Simulation summary

| Crystal | Space group | System | Method | Remark | Result | measured |
|---|---|---|---|---|---|---|
| MoO₂ | - | two-dimensional crystal | GGA-PBEsol | - | in-plane ⟨Y2D⟩ 216.4 N/m | - |
| In₆AlAs₄Sb₃ | R3m | (0001)-plane biaxial strain: +2% | PET-OMat-S (machine-learned potential) | - | strain energy Es 6.924 meV atom⁻¹; ⟨σ∥⟩ (tension positive) 1.730 GPa | - |
| HfSnTi2O8 | P2 | - | WC | doubtful | mh* (harmonic average over directions) 2.627 m_0 | - |
| Al₄SeS₃ | P3m1 | - | r²SCAN | - | calculated lowest direct band-gap energy E_dir 2.736 eV | - |
| GdRu₂Ge₂ | I4/mmm | in the unit cell of GdRu₂Si₂ | r²SCAN | - | net spin moment 1.44 μ_B/atom | unstrained GdRu2Ge2 (I4/mmm): saturation moment per atom = 1.4 μB (in a saturating field, 2 K, vibrating-sample magnetometry) |
| La4Rh3 | I-43d | +1.5% biaxial strain in the (110) plane | r²SCAN | - | mass density 7.812 g cm⁻³; nearest-neighbor distance averaged over all atoms 2.829 Å; shortest bond length from La to its first coordination sphere 2.820 Å; maximum distance from La to its first-shell neighbors 2.876 Å; strain perpendicular to the (110) plane -1.695 % | - |
| GaP | - | - | GW (G0W0 from LDA) | - | calculated Eg 2.31 eV | band gap = 2.35 eV (sphalerite, 298 K) |
| NiCu₂Al | P2/m | - | GGA-PBE | - | a-axis lattice constant 4.227 Å; unit-cell parameter b 2.726 Å; unit-cell parameter c 4.363 Å; mass density 7.283 g cm⁻³; nearest-neighbor distance averaged over all atoms 2.515 Å; β angle of the conventional unit cell 105.2 degrees | - |
| Mg₃SeTe₂ | P3m1 | - | HSE | - | calculated lowest direct band-gap energy E_dir 2.647 eV | - |
| AlLaFe₂O₆ | R3 | - | GGA-PBE | doubtful: it includes the strain energy of another functional's geometry | formation energy per atom -2.16 eV per atom | - |
| Mo₂SeTe₃ | P3m1 | (0001)-plane biaxial strain: +1.5% | rev-vdW-DF2 | doubtful | strain energy Es 5.152 meV atom⁻¹ | - |
| PbSnSe₂ | R3̄m | - | LDA | - | mean atomic volume 26.4 Å3/atom | - |
| ZrSnS4 | - | sheet | GGA-PBEsol | - | formation energy per atom -0.95 eV per atom | - |
| L10 AuCu | P4/mmm | (001)-plane biaxial strain: +1% | LDA | - | mean atomic volume 13.8 Å3/atom | unstrained AuCu (P4/mmm): volume = 14.39 Å³/atom (diffraction) |
| Ta2O5 | Cmmm | -3% uniaxial strain along [100] | PET-OMAD-S (machine-learned potential) | - | lowest Γ-point phonon frequency excluding acoustic modes (imaginary reported as negative) 18.87 1/cm | - |
| Zr₃Mo₃Si₂ | R32 | (0001)-plane biaxial strain: +1% | GGA-PBEsol | - | mean atomic volume 16.8 Å3/atom | - |
| TlVC₂ | R3m | - | PET-OMat-S (machine-learned potential) | - | lowest Γ-point phonon frequency excluding acoustic modes (imaginary reported as negative) 99.30 1/cm | - |
| Ni3O4 | Fd-3m | - | PBE+U | - | density of states within about 0.4 eV of the Fermi energy 0.552 states/eV per atom | - |
| PdPtNi₂ | P2/m | in the unit cell of CoPtNi₂ | LDA (VWN) | - | density of states within about 0.2 eV of the Fermi energy 1.590 states/eV per atom; mean Fermi velocity ⟨vF⟩ 2.645 10⁵ m/s; spin polarization P close to the Fermi level -61.62 %; maximum site-projected spin moment 0.765 Bohr magnetons | - |
| YBaCuMnO₅ | P4mm | - | CHGNet 0.3.0 (machine-learned potential) | - | mean atomic volume 13.3 Å3/atom | - |
| SnWO₅ | Pm | - | PET-MAD-S 1.6 (machine-learned potential) | - | mean atomic volume 13.5 Å3/atom | - |
| In₂GaAlP₄ | I4̄ | - | revTPSS | - | mh* (harmonic average over directions) 0.231 m_0 | - |
| In3PAsSb | Cm | - | HSEsol | doubtful: the step to a band edge, which was taken from another method's bands, may not hold here | calculated Eg 0.00 eV | - |
| Ga₂PAs | P3m1 | 17% unlike-species pairs, P3m1 ordering | PET-OMat-S+D3(BJ) (machine-learned potential) | - | formation energy per atom -0.34 eV per atom | - |
| ZrVN₂ | P4/mmm | - | GGA-PBEsol | - | density of states within about 0.2 eV of the Fermi energy 0.734 states/eV per atom; mean Fermi velocity ⟨vF⟩ 4.223 10⁵ m/s; spin polarization P close to the Fermi level 33.62 %; Voigt–Reuss–Hill shear modulus 156.2 GPa; Young's modulus E in the Hill approximation 389.1 GPa; c11 470.9 GPa | - |
| wurtzite AlSb | P6₃mc | - | r²SCAN | - | lowest Γ-point phonon frequency excluding acoustic modes (imaginary reported as negative) 50.48 1/cm | - |
| TiCr₃O₆ | R3 | - | GGA-PBEsol | - | density of states within about 0.2 eV of the Fermi energy 0.379 states/eV per atom; spin polarization P close to the Fermi level -99.75 %; maximum site-projected spin moment 2.164 Bohr magnetons | - |
| Ti₄Co₅Ni | P4/mmm | (110)-plane biaxial strain: +0.5% | GGA-PBEsol | - | mean atomic volume 12.2 Å3/atom | - |
| KNaFeF₄ | I4mm | under uniaxial strain of -1% in the [001] direction | SevenNet-l3i5+D3(BJ) (machine-learned potential) | - | strain energy Es 0.352 meV atom⁻¹; uniaxial tensile stress (negative in compression) -0.751 GPa | - |
| hawleyite (CdS) | - | (001)-plane biaxial strain: -1% | GGA-PBEsol | - | strain energy Es 0.873 meV atom⁻¹; ⟨σ∥⟩ (tension positive) -0.500 GPa | - |
| CuIn2Sn2 | C2/c | -1.5% uniaxial strain along [010] | GGA-PBEsol | doubtful: the k-mesh, or the interpolation on it, may be too coarse | density of states within about 0.2 eV of the Fermi energy 0.361 states/eV per atom | - |
| RbCdBr₃ | Pm3̄m | - | LDA | - | formation energy per atom -1.49 eV per atom | RbCdBr3 (Pnma): formation enthalpy = -727 kJ/mol (by solution calorimetry) |